Calculated properties

bct In was studied in DFT (LDA), where its volumetric mass density equals 7.715 g/cc and its average nearest-neighbor distance equals 3.238 Å. Measurements on it find a density of 7.3 g/cm³ (face-centred tetragonal, 293.2 K). Within DFT-PBE, MnFe2Si (space group Fm-3m) (remark: not the ground state) is found to have a volumetric mass density of 7.428 g/cc, an average nearest-neighbor distance of 2.418 Å, an a of 5.584 Å and an average Fe-site bond length (8 nearest neighbors) of 2.418 Å. Experiment gives MnFe2Si (Fm-3m) a = 5.663 Å (L21, 298 K). Within DFT-PBEsol, HfO2 (space group I4/m) is found to have a volumetric mass density of 8.394 g/cc, an average nearest-neighbor distance of 1.973 Å, an a of 9.170 Å, a cell length c of 3.961 Å and an average Hf-site bond length (4 nearest neighbors) of 2.006 Å. Experimentally, HfO2 (phase not stated) has a density of 10 g/cm³. Within DFT-PBEsol, PtNiAu<sub>2</sub> (space group P2/m) is found to have a volumetric mass density of 18.00 g/cc, an average nearest-neighbor distance of 2.704 Å, an a of 4.759 Å, a lattice parameter b of 2.800 Å, a cell length c of 13.46 Å and a cell angle beta (conventional cell) of 91.63 degrees. Within DFT-r2SCAN, Mg<sub>3</sub>WS<sub>6</sub> (space group Fm-3m) is found to have a volumetric mass density of 3.470 g/cc, an average nearest-neighbor distance of 2.551 Å, an a of 9.509 Å and an avg. 1NN shell distance (Mg site) of 3.173 Å. Within DFT-PBEsol, SnCSi (space group P3m1) is found to have a volumetric mass density of 5.107 g/cc, an average nearest-neighbor distance of 2.110 Å, an a of 3.640 Å, a cell length c of 8.999 Å and an average C-site bond length (4 nearest neighbors) of 2.175 Å. GdNi2Si3 (space group P6/mmm) was studied in DFT-PBEsol, where its volumetric mass density equals 7.101 g/cc, its average nearest-neighbor distance equals 2.476 Å, its a equals 5.074 Å, its cell length c equals 3.765 Å and its average Gd-site bond length (18 nearest neighbors) equals 3.082 Å. Within DFT-PBEsol, SeMoO<sub>6</sub> (space group P6/mmm) is found to have a volumetric mass density of 4.109 g/cc, an average nearest-neighbor distance of 1.846 Å, an a of 7.175 Å, a cell length c of 7.367 Å and an average Se-site bond length (6 nearest neighbors) of 1.867 Å. Sn<sub>2</sub>SbVO<sub>6</sub> (space group Pmm2) was studied in DFT-PBEsol, where its volumetric mass density equals 5.942 g/cc, its average nearest-neighbor distance equals 1.977 Å, its a equals 3.942 Å, its lattice parameter b equals 7.741 Å, its cell length c equals 4.636 Å and its average Sn-site bond length (6 nearest neighbors) equals 2.543 Å. Ca<sub>2</sub>FeVO<sub>6</sub> (space group P4/mmm) was studied in DFT-PBE, where its volumetric mass density equals 4.306 g/cc, its average nearest-neighbor distance equals 2.026 Å, its a equals 3.798 Å, its cell length c equals 7.563 Å and its average V-site bond length (6 nearest neighbors) equals 1.884 Å. Within DFT (LDA), Sn3SiC4 (space group P-43m) (+0.8% biaxial strain in the (001) plane) is found to have a volumetric mass density of 6.347 g/cc, an average nearest-neighbor distance of 2.009 Å, a shortest Sn–neighbor distance in the first coordination shell of 2.158 Å, a longest center-to-vertex distance in the Sn coordination polyhedron of 2.160 Å and a perpendicular strain ε<sub>⊥</sub> along the (001) normal of -0.730 %. CaAgScN<sub>2</sub> (space group R3m) was studied in DFT-PBEsol, where its volumetric mass density equals 5.008 g/cc, its average nearest-neighbor distance equals 2.208 Å, its a equals 3.447 Å, its cell length c equals 21.36 Å and its average Ag-site bond length (3 nearest neighbors) equals 2.234 Å. Hg<sub>3</sub>Sb<sub>2</sub> (space group Pn-3m) was studied in DFT-PBE, where its volumetric mass density equals 8.476 g/cc, its average nearest-neighbor distance equals 2.996 Å, its a equals 6.919 Å and its average Sb-site bond length (6 nearest neighbors) equals 2.996 Å. Within PBE+D3(BJ), SnPtS<sub>4</sub> (space group P2/m) is found to have a volumetric mass density of 6.105 g/cc, an average nearest-neighbor distance of 2.428 Å, an a of 5.301 Å, a lattice parameter b of 3.628 Å, a cell length c of 6.251 Å and a cell angle beta (conventional cell) of 90.77 degrees. WGeV (space group I4mm) was studied in DFT-PBE, where its volumetric mass density equals 11.55 g/cc, its average nearest-neighbor distance equals 2.670 Å, its a equals 3.251 Å, its cell length c equals 8.362 Å and its average V-site bond length (10 nearest neighbors) equals 2.703 Å. Within DFT (LDA), B3PAsSb (space group P3m1) is found to have a volumetric mass density of 5.105 g/cc, an average nearest-neighbor distance of 2.024 Å, an a of 3.414 Å, a cell length c of 8.381 Å and an average B-site bond length (4 nearest neighbors) of 2.094 Å. chalcopyrite LiAlTe<sub>2</sub> was studied in DFT-PBEsol, where its volumetric mass density equals 4.064 g/cc, its average nearest-neighbor distance equals 2.653 Å, its a equals 6.341 Å, its cell length c equals 11.75 Å and its average Li-site bond length (4 nearest neighbors) equals 2.739 Å. Experimentally, it has a = 6.351, c = 11.691 Å. Within DFT-PBEsol, ordered InP<sub>0.5</sub>Sb<sub>0.5</sub> (space group P3m1) is found to have a volumetric mass density of 5.324 g/cc, an average nearest-neighbor distance of 2.621 Å, an a of 4.368 Å, a cell length c of 7.219 Å and an average In-site bond length (4 nearest neighbors) of 2.690 Å. ordered Al<sub>0.6</sub>Ga<sub>0.4</sub>P<sub>0.8</sub>As<sub>0.2</sub> (space group R3m) was studied in DFT-PBE, where its volumetric mass density equals 3.256 g/cc, its average nearest-neighbor distance equals 2.393 Å, its a equals 3.925 Å, its cell length c equals 48.08 Å and its average Al-site bond length (4 nearest neighbors) equals 2.399 Å. ordered W<sub>0.5</sub>Mo<sub>0.5</sub>S<sub>2</sub> (space group Cc) was studied in rev-vdW-DF2, where its volumetric mass density equals 6.317 g/cc, its average nearest-neighbor distance equals 2.411 Å, its a equals 12.84 Å, its lattice parameter b equals 6.345 Å, its cell length c equals 5.495 Å and its cell angle beta (conventional cell) equals 106.6 degrees. Within DFT-PBE, alpha-ZnAl<sub>2</sub>S<sub>4</sub> (ε_[110] = -0.8%, uniaxial) is found to have a volumetric mass density of 3.213 g/cc, an average nearest-neighbor distance of 2.370 Å, a shortest Al–neighbor distance in the first coordination shell of 2.422 Å, a longest center-to-vertex distance in the Al coordination polyhedron of 2.435 Å and a ⟨ε<sub>⊥</sub>⟩ of 0.212 %. When unstrained ZnAl2S4 (spinel, Fd-3m) is measured, the density is 3.306 g/cm³ (calculated from lattice parameter). Within rev-vdW-DF2, ZnSnS2 (space group P-6m2) is found to have a volumetric mass density of 3.771 g/cc, an average nearest-neighbor distance of 2.439 Å, an a of 3.835 Å, a cell length c of 17.16 Å and an average Zn-site bond length (3 nearest neighbors) of 2.240 Å. Within DFT-PBE, CuAu-ordered InGaSb2 (space group P-4m2) is found to have a volumetric mass density of 5.351 g/cc, an average nearest-neighbor distance of 2.754 Å, an a of 4.540 Å, a cell length c of 6.444 Å and an average Sb-site bond length (4 nearest neighbors) of 2.785 Å. Within PBE+D3(BJ), RuSe<sub>2</sub> (space group P-3m1) is found to have a volumetric mass density of 7.624 g/cc, an average nearest-neighbor distance of 2.482 Å, an a of 3.536 Å, a cell length c of 5.210 Å and a d<sub>min</sub>(Ru–any atom) of 2.482 Å. Experimentally, RuSe2 (pyrite, Pa-3) has a density of 8.25 g/cm³. Within PBE+D3(BJ), VW<sub>2</sub>MoS<sub>8</sub> (space group P-6m2) is found to have a volumetric mass density of 6.225 g/cc, an average nearest-neighbor distance of 2.390 Å, an a of 3.150 Å, a cell length c of 23.93 Å and an average V-site bond length (6 nearest neighbors) of 2.348 Å. Sn<sub>2</sub>GePb (space group Pm) was studied in DFT-PBE, where its volumetric mass density equals 6.180 g/cc, its average nearest-neighbor distance equals 2.741 Å, its a equals 7.965 Å, its lattice parameter b equals 4.594 Å, its cell length c equals 15.19 Å and its cell angle beta (conventional cell) equals 90.03 degrees. TiWNi2 (space group P4/mmm) was studied in DFT-PBEsol, where its volumetric mass density equals 11.26 g/cc, its average nearest-neighbor distance equals 2.627 Å, its a equals 2.636 Å, its cell length c equals 7.412 Å and its average Ni-site bond length (13 nearest neighbors) equals 2.713 Å. rutile TiO<sub>2</sub> was studied in DFT-r2SCAN, where its volumetric mass density equals 4.230 g/cc, its average nearest-neighbor distance equals 1.952 Å, its a equals 4.602 Å, its cell length c equals 2.961 Å and its average Ti-site bond length (6 nearest neighbors) equals 1.962 Å. Experimentally, it has a density of 4.24 g/cm³ (rutile, specific gravity) and a = 4.584, c = 2.953 Å (rutile). Within DFT-PBE, SrNaIn<sub>2</sub> (space group Fm-3m) (ε_[110] = -1.6%, uniaxial) is found to have a volumetric mass density of 4.635 g/cc, an average nearest-neighbor distance of 3.393 Å, a shortest In–neighbor distance in the first coordination shell of 3.388 Å, a longest center-to-vertex distance in the In coordination polyhedron of 3.429 Å and a ⟨ε<sub>⊥</sub>⟩ of 0.592 %. Co<sub>2</sub>Cu (space group P4/mmm) was studied in DFT-PBE, where its volumetric mass density equals 7.316 g/cc, its average nearest-neighbor distance equals 2.381 Å, its a equals 4.037 Å, its cell length c equals 2.527 Å and its average Co-site bond length (4 nearest neighbors) equals 2.381 Å. Within DFT-PBE, EuZn<sub>2</sub>Ge<sub>2</sub> (space group I4/mmm) is found to have a volumetric mass density of 7.090 g/cc, an average nearest-neighbor distance of 2.714 Å, an a of 4.280 Å, a cell length c of 10.94 Å and an average Zn-site bond length (4 nearest neighbors) of 2.590 Å. Experimentally, EuZn2Ge2 (I4/mmm) has a = 4.348, c = 10.589 Å (single crystal, single-crystal X-ray diffraction). dhcp Pd (space group P6<sub>3</sub>/mmc) was studied in DFT-PBEsol, where its volumetric mass density equals 12.13 g/cc, its average nearest-neighbor distance equals 2.732 Å, its a equals 2.732 Å, its cell length c equals 9.012 Å and its average Pd-site bond length (12 nearest neighbors) equals 2.741 Å. Measurements on Pd (cubic, Fm-3m) find a density of 12 g/cm³ (293 K).